Calculated properties

Crystal & Space group & Case & Theory & Result & observed \\
\hline
ordered CdSnS1.5Se0.5 & No. 8 & fixed Pb2Sn2S3Se cell & DFT (PBEsol) & calculated smallest direct gap 0.778 eV & - \\
K2MgHfTe4 & No. 121 & - & hybrid DFT (HSE06) & calculated smallest direct gap 2.597 eV & - \\
ordered Mg0.25Cd0.75S0.75Te0.25 & No. 31 & - & hybrid DFT (HSE06) & calculated smallest direct gap 2.353 eV & - \\
Cd4SnGeO8 & C2/m & +0.5% biaxial strain in the (010) plane & hybrid DFT (HSE06) & calculated smallest direct gap 1.880 eV; energy relative to the unstrained cell 0.446 meV/atom; mean in-plane stress, positive in tension 1.076 GPa & - \\
ordered MgS0.4Te0.6 & No. 119 & applied [110]–[001] shear of +3.6% & HSE12 & calculated smallest direct gap 3.381 eV & - \\
Zn2PN3 & No. 36 & [100] axis strained by +2%, remaining dimensions unchanged & hybrid DFT (HSE06) & calculated smallest direct gap 4.853 eV & - \\
tellurium(IV) oxide & No. 43 & +1% axial strain in the [010] direction & hybrid DFT (HSE06) & calculated smallest direct gap 5.213 eV; energy relative to the unstrained cell 0.544 meV/atom; uniaxial stress, positive in tension 1.162 GPa & unstrained TeO2 (alpha-TeO2 (paratellurite), P41212): smallest direct gap 3.79 eV (powder, diffuse reflectance spectroscopy) \\
magnesium fluorotitanate & No. 225 & - & hybrid DFT (HSE06) & calculated smallest direct gap 6.867 eV & - \\